First-principles data

chalcopyrite AgAlS2 [I-42d] by HSE06 -> calculated least direct gap 3.19 eV [experimental value: band gap 3.13 eV (single crystal, room-temperature gap)]
bismuth manganese fluoride (BiMnF8) [Imm2, no. 44] by r2SCAN+U+rVV10 -> magnetic moment 0.00 μB/atom
copper nickel oxide (CuNi2O3) [C2, no. 5] by r2SCAN+U -> formation energy -1.07 eV/atom
Cr2NF3 [Imm2, no. 44] by r2SCAN+U -> density 3.86 g/cm³, energy above competing phases 369 meV/atom, states at Fermi level 0.26 per eV per atom
calcium nickel silicide (CaNi5Si3) [P4/mmm, no. 123] by r2SCAN -> formation energy -0.56 eV/atom
NaAg3Bi2O6 [P-6c2] by DD-r2SCANH with spin-orbit coupling -> calculated band gap 2.15 eV
vanadium molybdenum boride (VMo2B6) [R-3m, no. 166] by r2SCAN -> magnetic moment 0.00 μB/atom
cesium potassium zinc arsenide (CsK2Zn3As3) [P-6m2, no. 187] by HSEsol -> volume 27.1 Å³/atom
tetragonal Zr2Fe, nonmagnetic calculation by r2SCAN -> formation energy 0.05 eV/atom
thorium titanium oxide (ThTiO4) [I4_1/amd, no. 141] by HSE06 -> magnetic moment 0.00 μB/atom
Cs3Rb3Au2(N3)4 [C2/m] by r2SCAN+rVV10 -> magnetic moment 0.00 μB/atom
Fe2MoO4 [Pma2] by r2SCAN -> density 5.87 g/cm³, energy above competing phases 91 meV/atom, cohesive energy 5.39 eV/atom, states at Fermi level 0.49 per eV per atom
rubidium lithium gadolinium chloride (Rb2LiGdCl6) [Fm-3m, no. 225] by r2SCAN+rVV10 -> density 3.33 g/cm³, energy above competing phases 16 meV/atom, cohesive energy 4.00 eV/atom
potassium osmium oxide (K3OsO5) [P3_121, no. 152] by r2SCAN -> calculated least direct gap 0.28 eV
barium gadolinium tantalum oxide (Ba2GdTaO6) [Fm-3m, no. 225] by r2SCAN -> largest atomic moment 6.83 μB, magnetisation 0.53 T, lead of parallel spins over the best other order 0.0 meV per magnetic atom
LiCoRhSb [P4/nmm] by r2SCAN -> shear modulus 73 GPa, Young's modulus 185 GPa
rocksalt VH by PBE -> density 5.63 g/cm³, energy above competing phases 23 meV/atom, cohesive energy 3.98 eV/atom, states at Fermi level 0.84 per eV per atom [experimental value: VH (phase not stated): density 5.4 g/cm³]
rubidium technetium iodide (Rb2TcI6) [P2_1/c, no. 14] by r2SCAN+rVV10 -> volume 39.5 Å³/atom
sodium strontium gold germanide (NaSrAuGe) [Ama2, no. 40] by PBE -> volume 25.9 Å³/atom
(H3O)Cl3 [R3m, no. 160] by r2SCAN+D4 -> magnetic moment 0.00 μB/atom
lithium tantalum oxide (Li7TaO6) [R3, no. 146] by HSE06 -> calculated least direct gap 6.36 eV
scheelite-type KReO4 by r2SCAN+rVV10 -> density 4.91 g/cm³, energy above competing phases -206 meV/atom, cohesive energy 5.45 eV/atom [experimental value: density 4.68 g/cm³ (tetragonal)]
magnesium iridium oxide (MgIrO3) [P-1, no. 2] by r2SCAN+rVV10 -> volume 10.4 Å³/atom
NiHPO4·H2O [Cc, no. 9] by r2SCAN+U+rVV10 -> magnetic moment 0.00 μB/atom